## In3PSb2 [P3m1]
DFT-HSE06 results
V/N: 31.8 Å^3/atom

## CaMgSe2 [P4/mmm]
PET-OMAD-S (machine-learned potential) results
V/N: 23.0 Å^3/atom

## SrPtZn [P63/mmc]
HSE12 results
V/N: 24.0 Å^3/atom

## Cd2Ag3 [Immm], -1.5% [001] uniaxial strain
DFT-PBEsol results
V/N: 17.7 Å^3/atom

## K2Li2SeTe [P4mm], -2.4% [110] uniaxial strain
DFT-r2SCAN results
V/N: 26.8 Å^3/atom

## CsYS2 [P63/mmc]
DFT-r2SCAN results
V/N: 29.1 Å^3/atom

## PtZnAg2 [P4mm]
DFT-r2SCAN results
V/N: 15.8 Å^3/atom

## MgMoN2 [P63/mmc], -2% [0001] uniaxial strain
PET-OMat-S (machine-learned potential) results
V/N: 9.6 Å^3/atom
experiment: unstrained MgMoN2 (P63/mmc): volume 9.68 Å³/atom (298 K, diffraction)

## Mo6PtGa [Pm-3]
r2SCAN+SOC results
V/N: 15.3 Å^3/atom

## In2GaAs2Sb [P3m1]
DFT-r2SCAN results
V/N: 28.7 Å^3/atom

## Na2Li2CaP2 [R-3m]
DFT-HSE06 results
V/N: 19.5 Å^3/atom

## Sc2PdAg [P4/mmm]
MACE-MPA-0 (machine-learned potential) results
V/N: 19.3 Å^3/atom

## PbSc2RuO6 [R3], (0001) in-plane biaxial strain of -1%
DFT-HSE06 results
V/N: 12.5 Å^3/atom

## BaPdGe3 [I4mm], -2% [110] uniaxial strain
DFT (LDA) results
V/N: 20.6 Å^3/atom

## WFe2Ni [P4/mmm], under 2.5 GPa pressure
PET-OMat-S (machine-learned potential) results
V/N: 11.6 Å^3/atom

## A15 Mo3Sn [Pm-3n]
r2SCAN-L results
V/N: 16.7 Å^3/atom

## In2Ga3Sb5 [I-4m2]
PBEsol+D3 results
V/N: 30.9 Å^3/atom

## ScZrP2 [R-3m]
DFT-r2SCAN results
V/N: 18.6 Å^3/atom

## B20 CoSi [P213]
DFT-PBEsol results
V/N: 10.5 Å^3/atom

## ScInBiO2 [I4mm]
r2SCAN+rVV10 results
V/N: 18.0 Å^3/atom

## Ga2O3 [R3m]
DFT-PBEsol results
V/N: 10.3 Å^3/atom
experiment: Ga2O3 (C2/m): volume 10.44 Å³/atom (273 K, diffraction)

## Cs2K2Cd4AsP3 [Cm], under 2 GPa pressure
DFT-PBEsol results
V/N: 28.0 Å^3/atom

## W3V [Fm-3m]
HISS results
V/N: 15.0 Å^3/atom

## NbAl [C2/m]
PET-OMat-S (machine-learned potential) results
V/N: 17.0 Å^3/atom